Crystal & Space group & System & Theory & Remark & Result & lab value \\
\hline
Zn2TaNb3Ge4Sb2 & I4mm & - & DFT-PBEsol & - & N(E) within ~0.4 eV of E$_{F}$ 0.605 states/eV per atom & - \\
Cd4Hg2STe5 & P3m1 & +2% uniaxial strain along [0001], other dimensions held & DFT (LDA) & - & calculated bandgap energy 0.00 eV & - \\
Cu4 Ga3 In1 O8 & P$\bar{3}$m1, trigonal & - & SevenNet-l3i5 (machine-learned potential) & - & lowest ω$_{opt}$(Γ) (< 0 if imaginary) 29.56 1/cm & - \\
Ge1 O8 Sn1 Zr2 & Cmm2, orthorhombic & - & DFT-PBEsol & without LO-TO splitting & highest phonon wavenumber at q = 0 (without LO–TO splitting) 767 1/cm & - \\
ZrSSe & - & sheet, +3% biaxial strain in its plane & DFT (LDA) & - & lowest ω$_{opt}$(Γ) (< 0 if imaginary) 114.3 1/cm & - \\
CdPtF6 & R-3m & - & DFT-PBE & - & mean atomic volume 18.1 A^3/atom & CdPtF6 (R-3): volume 13.82 Å³/atom (diffraction) \\
fluorite-type PtAl2 & Fm-3m & +2% biaxial strain in the (001) plane & DFT (LDA) & - & N(E) within ~0.2 eV of E$_{F}$ 0.400 states/eV per atom; Fermi velocity averaged over the Fermi surface 9.746 10⁵ m/s & - \\
tetragonal Mo2B & I4/mcm & +1% biaxial strain in the (001) plane & MACE-MPA-0 (machine-learned potential) & - & mean atomic volume 12.1 A^3/atom & unstrained Mo2B (I4/mcm): volume 12.15 Å³/atom (diffraction) \\